Simulation summary

Compound; Symmetry; Case; Method; Result; experiment
Mn3GdSr2O8; P4/mmm; -; PBE+U; magnetic moment 1.36 Bohr magnetons per atom; -
tetragonal perovskite TiSnO3; -; -; DFT (PBEsol); formation energy from the elements -2.39 eV/atom; -
Ag4Gd3Si6; I4/mmm; -; PBE+U; magnetic moment 1.65 Bohr magnetons per atom; -
CuAu-type GaInP2; -; -; DFT (PBEsol); "cell parameter a 3.989 Å; length of lattice vector c 5.691 Å; crystal density 4.521 g/cm^3; avg. NN distance r_NN 2.417 Å"; -
Ru2SrBaO6; Amm2; under biaxial strain of +2.4% in the (001) plane; MACE-MPA-0 (machine-learned potential); average volume per atom 13.5 Å^3/atom; -
CdI2 (cadmium iodide); R-3m; -; PBE+D3; average volume per atom 36.9 Å^3/atom; CdI2 (P3m1): volume 35.47 Å³/atom (diffraction)
Mn2ZnSe4; Fd-3m; under biaxial strain of -1% in the (001) plane; DFT (PBEsol); computed E_g 0.00 eV; -
Zr2Hf2Se3S5; -; 2D sheet, +3% in-plane biaxial strain; DFT (PBE); VBM depth below vacuum 6.22 eV; -